First-principles data

compound  space group  system  experimental value  method  remark  result
ScTiPd6  P4/mmm  -  -  HSEsol  doubtful  DOS near E_F (about ±0.2 eV) 0.192 states/eV per atom
rhombohedral ReF6  R-3  at 1 gigapascals  -  r2SCAN+D3(BJ)  -  volume 13.1 Å3/atom
monoclinic Sr2CdGeN  P21/m  -  -  PET-OMat-S (machine-learned potential)  without LO-TO splitting  highest Γ-point phonon frequency 460 1/cm
rhombohedral SnBi2HfO6  R3  -  -  DFT-PBEsol  -  Θ_D (elastic) 191.7 K
monoclinic Hf3Zr2Co2  C2/m  -  -  BEEF-vdW  doubtful: it includes the strain energy of another functional's geometry  formation energy -0.23 eV/atom
HgI  F-43m  at 0.5 GPa  HgI (I4/mmm) at ambient pressure: volume = 34.92 Å³/atom (150 K, diffraction)  rev-vdW-DF2  -  volume 45.5 Å3/atom
orthorhombic LiNaBi2Ti4O12  Amm2  -  -  LAK  -  calculated E_gap 3.24 eV
monoclinic Sc3SiSe2  C2/m  C2/m site ordering  -  DFT-PBEsol  -  DOS near E_F (about ±0.4 eV) 0.345 states/eV per atom; energy relative to the C2/c ordering 3.260 meV per atom
orthorhombic PtBr2I2  Cmmm  -  -  DFT (r2SCAN)  -  calculated smallest direct gap 0.593 eV
Fe2Ru2Pt4Ni5  Cm  -  -  r2SCAN+rVV10  -  DOS near E_F (about ±0.4 eV) 0.870 states/eV per atom; spin polarisation in the vicinity of the Fermi level -32.56 %; largest single-site spin moment (m_max) 3.309 μ_B
C8H18As2O4  C2/m  at 2 GPa  -  HSE06+D3  -  volume 9.3 Å3/atom
tetragonal K2ZrTaN6  I4/mmm  -  -  hybrid DFT (HSE06)  -  DOS near E_F (about ±0.4 eV) 0.823 states/eV per atom
fluorite TiO2  Fm-3m  -  -  HSE03  doubtful: it includes the strain energy of another functional's geometry  energy per atom referenced to the Pbcn structure 289.1 meV per atom
tetragonal W5RuNi2  P-4m2  -  -  hybrid DFT (HSE06)  -  DOS near E_F (about ±0.2 eV) 0.539 states/eV per atom
tetragonal FePt6Cu  P4/mmm  -  -  DFT-PBEsol  -  lowest zone-center optical phonon frequency (negative if imaginary) 82.02 1/cm
CaPdInGe  R3m  -  -  DFT-PBEsol  -  formation energy -0.50 eV/atom